First-principles data

| crystal | symmetry | system | functional | remark | maximum zone-center phonon frequency (no LO-TO splitting) [cm⁻¹] | measured |
|---|---|---|---|---|---|---|
| TiNBr (titanium nitride bromide) | R-3m, No. 166 | fixed ZrNBr cell | rVV10 | without LO-TO splitting | 688 | - |
| InBiSe4 (indium bismuth selenide) | P2/c, No. 13 | - | DFT-HSE06 | without LO-TO splitting | 275 | - |
| AgCuGeTe4Zn | I-4, No. 82 | (001)-plane biaxial strain: -0.75% | DFT-PBEsol | without LO-TO splitting | 218 | - |
| L12 InMg3 | Pm-3m, No. 221 | - | DFT-PBEsol | without LO-TO splitting | 241 | - |
| SbBr3 (antimony(III) bromide) | P-1, No. 2 | under an applied pressure of 4 GPa | SevenNet-l3i5+D3(BJ) (machine-learned potential) | without LO-TO splitting | 194 | - |
| OsPdP (osmium palladium phosphide) | F-43m, No. 216 | - | DFT-HSE06 | without LO-TO splitting | 340 | - |
| OF2 (oxygen difluoride) | I4_1/amd, No. 141 | under an applied pressure of 0.5 GPa | PET-OMat-S+D3(BJ) (machine-learned potential) | without LO-TO splitting | 948 | - |
| HfTe2 | P63mc | at 3 GPa | r2SCAN+D3(BJ) | without LO-TO splitting | 198 | - |
| rock-salt indium(III) phosphide | - | uniaxially strained by -1.5% along [111] | DFT-HSE06 | without LO-TO splitting | 156 | unstrained InP (zinc blende (B3), F-43m): highest zone-centre phonon 306.9 cm⁻¹ (confocal micro-Raman) |
| ZnGdPtGe2 (zinc gadolinium platinum germanide) | I-4m2, No. 119 | - | DFT-r2SCAN | without LO-TO splitting | 270 | - |
| AsNbP | C2/m, No. 12 | - | DFT-r2SCAN | without LO-TO splitting | 374 | - |
| InAlWO6 (indium aluminum tungsten oxide) | P-31c, No. 163 | - | DFT-PBEsol | without LO-TO splitting | 807 | - |
| BaPtBiO6 (barium platinum bismuth oxide) | P312, No. 149 | +1% uniaxial deformation along [11-20], cell otherwise fixed | DFT-PBEsol | without LO-TO splitting | 626 | - |
| Ag6TeO6 (silver orthotellurate) | R-3, No. 148 | - | DFT-r2SCAN | without LO-TO splitting | 633 | - |
| Ba2LaRuO6 (barium lanthanum ruthenium oxide) | P-1, No. 2 | under an applied pressure of 8 GPa | PET-OMat-S (machine-learned potential) | not the ground state; without LO-TO splitting | 754 | - |
| Al2AsGa2N3 | Cm, No. 8 | - | DFT-PBEsol | without LO-TO splitting | 651 | - |
| intermetallic Ba2IrCu | R3m, No. 160 | (0001)-plane biaxial strain: -0.75% | DFT-r2SCAN | without LO-TO splitting | 193 | - |
| ISY | Pmmn, No. 59 | - | optB88-vdW | without LO-TO splitting | 307 | - |
| Na2NiBr5 (sodium nickel bromide) | I4mm, No. 107 | - | SevenNet-l3i5 (machine-learned potential) | doubtful: it relaxed to a cell whose proportions differ from the given one's by over 8%; without LO-TO splitting | 230 | - |
| ZrAl2 (zirconium dialuminide) | P6/mmm, No. 191 | uniaxially strained by -4.5% along [1-100] | DFT-HSE06 | without LO-TO splitting | 457 | - |
| BaNiBiO6 (barium nickel bismuth oxide) | P312, No. 149 | - | DFT-HSE06 | doubtful: the run may have ended in a false, metastable or unconverged electronic or spin state; without LO-TO splitting | 739 | - |
| Pd5Ge (palladium germanide) | C2/m, No. 12 | fixed Ni5Ge cell | DFT-r2SCAN | without LO-TO splitting | 416 | - |
| Ac2Br2SSe | P-4m2, No. 115 | +1.5% (001) biaxial strain, out-of-plane dimension fixed | r2SCAN+D3(BJ) | without LO-TO splitting | 211 | - |
| Zr2NiP | Amm2 | - | DFT-HSE06 | without LO-TO splitting | 371 | - |